DFT results

We ran PET-OMAD-S (machine-learned potential) on V3MoSi2 (#65) and found that its energy of formation is -0.39 eV per atom.
We ran HSE06 on VNbC2 (Pmm2) and found that its energy of formation is -0.12 eV per atom.
When FeAu2Cu (#123) is calculated with PET-OMat-S (machine-learned potential), the energy of formation is 0.05 eV per atom.
When TaW3 (#123) is calculated with HSE06, the energy of formation is -0.10 eV per atom.
When Ta2PdAu3 (#99) is calculated with optB88-vdW, the energy of formation is -0.08 eV per atom.
When Ca2PbSb2 (Immm) is calculated with BEEF-vdW, the energy of formation is -0.63 eV per atom.
When ZrCo2Sb2 (I4/mmm) is calculated with r2SCAN, the energy of formation is -0.04 eV per atom.
When SnSe (#186) is calculated with PET-OMat-S (machine-learned potential) (remark: doubtful: it includes the strain energy of another functional's geometry), the energy of formation is -0.37 eV per atom. As measured, SnSe (Pnma) has a formation enthalpy of -89.96 kJ/mol.
When K3YNb2O8 (#164) is calculated with MACE-MPA-0 (machine-learned potential), the energy of formation is -2.72 eV per atom.
When rock-salt SrO (Fm-3m) is calculated with HSE06 (remark: doubtful: it includes the strain energy of another functional's geometry), the energy of formation is -2.80 eV per atom. When SrO (Fm-3m) is measured, the formation enthalpy is -591.3 kJ/mol (298 K).
When TlGaCl5F (P1) is calculated with rev-vdW-DF2 (remark: doubtful: it includes the strain energy of another functional's geometry), the energy of formation is -1.14 eV per atom.
We ran MS2 on HfTaAsP (P63mc) and found that its energy of formation is -0.86 eV per atom.
We ran PBEsol on KRb2P (#225) and found that its energy of formation is -0.11 eV per atom.
When AgAl7 (P-1) is calculated with HSE06 (remark: doubtful: it includes the strain energy of another functional's geometry), the energy of formation is 0.02 eV per atom.
When Sn5Ge4C3 (P3m1) is calculated with r2SCAN, the energy of formation is 0.57 eV per atom.
When PdIn6 (P4/mmm) is calculated with SevenNet-0 (machine-learned potential), the energy of formation is -0.17 eV per atom.
We ran r2SCAN on W2SiGe3 (C2) and found that its energy of formation is 0.19 eV per atom.
We ran r2SCAN on La2Rh (P-3m1) and found that its energy of formation is -0.58 eV per atom.
When HfTaV (#74) is calculated with r2SCAN, the energy of formation is 0.08 eV per atom.
We ran HSE06 on Pd2Ge (I4/mmm) (remark: doubtful: it includes the strain energy of another functional's geometry) and found that its energy of formation is -0.60 eV per atom.
When Ca2MgTe3 (#63) is calculated with r2SCAN, the energy of formation is -1.50 eV per atom.
When LiTi2As3 (#115) is calculated with PET-OMat-S (machine-learned potential), the energy of formation is -0.61 eV per atom.
We ran r2SCAN on ordered Sn0.5Ge0.5Se2 (#82) and found that its energy of formation is -0.35 eV per atom.
We ran optB88-vdW on Mg2Cd2S3Se (#156) (remark: doubtful: it includes the strain energy of another functional's geometry) and found that its energy of formation is -1.17 eV per atom.